Simulation summary

B3PW91 run on GeBi₄Te₇ [#164], sheared by +4.5% between the [11̄00] and [0001] axes finished: calculated direct band gap = 1.328 eV; vs experiment: unstrained GeBi4Te7 (P-3m1): band gap 0.22 eV (0 K)
DD-RSH-CAM run on LuNa2GaS4 [I-4], on the lattice of LuAg2GaS4 finished: calculated direct band gap = 5.254 eV
DFT-HSE06 run on CuPN2 [I-42d], +0.75% uniaxial strain along [110] finished: calculated direct band gap = 3.689 eV
DFT-HSE06 run on AgAlSiTe₄ [#82] finished: calculated direct band gap = 2.417 eV
HSEsol run on Cd3HgS2Te2 [P3m1], +2% uniaxial strain along [0001] finished: calculated direct band gap = 0.355 eV, energy difference ΔE with respect to the unstrained lattice = 1.749 meV atom⁻¹, uniaxial stress (tension positive) = 1.317 GPa
r2SCAN+D3(BJ) run on CsRb2NaF4 [Imm2] finished: calculated direct band gap = 5.813 eV
DFT-r2SCAN run on MgZn3S2Te2 [R3m], on the lattice of CdZn3S2Te2 finished: calculated direct band gap = 0.937 eV
DFT-PBEsol run on LuTaN₂O [#46] finished: calculated direct band gap = 1.540 eV
HISS+SOC run on Ga₄AlP₄As [#119] finished: calculated direct band gap = 2.308 eV
DFT-r2SCAN run on In3BP4 [P-4m2] finished: calculated direct band gap = 0.504 eV
M05-2X run on Tl₂ZrBr₆ [#12] finished: calculated direct band gap = 6.469 eV
DFT-HSE06 run on hafnium titanate [#31], lattice fixed to that of HfZrO₄ finished: calculated direct band gap = 2.760 eV
DFT-HSE06 run on orthorhombic Sb2Se3 [Pnma] finished: calculated direct band gap = 1.428 eV; vs experiment: smallest direct gap 1.17 eV (orthorhombic, 298 K)
DFT-PBEsol run on Ba₃BPO₃ [#194] finished: calculated direct band gap = 1.663 eV
r2SCAN+D3(BJ) run on InGeS₃ [#12], -1% (001) biaxial strain finished: calculated direct band gap = 1.379 eV
DFT-PBEsol run on CuScSiTe₄ [#82] finished: calculated direct band gap = 1.120 eV
DFT-PBEsol run on Cu₂ZnY₂Se₅ [#8], lattice fixed to that of Cu₂ZnIn₂Se₅ finished: calculated direct band gap = 0.676 eV
evGW0@r2SCAN run on Na₇NbO₆ [#146] finished: calculated direct band gap = 5.083 eV
r2SCAN0 run on Pb₄STe₃ [#12], ε_[010] = +0.75%, uniaxial finished: calculated direct band gap = 1.916 eV
r2SCAN+D4 run on bismuth oxytelluride [#139], +0.8% (110) biaxial strain (remark: doubtful: the gap is so narrow that the bands may be crossed or inverted) finished: calculated direct band gap = 1.313 eV
LDA (VWN) run on cubic MgRbCl₃ (remark: doubtful: the result may owe much to the strain of another method's geometry) finished: calculated direct band gap = 4.319 eV
HSE06+D3(BJ) run on zirconium diselenide [#166], external pressure of 2 GPa finished: calculated direct band gap = 1.726 eV; vs experiment: ZrSe2 (P-3m1) at ambient pressure: smallest direct gap 1.61 eV
DFT (LDA) run on LuAuTe₂ [#166] finished: calculated direct band gap = 1.235 eV
PBE0 run on beta-gallia, ε_[010] = -1%, uniaxial finished: calculated direct band gap = 4.961 eV; vs experiment: unstrained Ga2O3 (β, C2/m): smallest direct gap 4.9 eV (ARPES)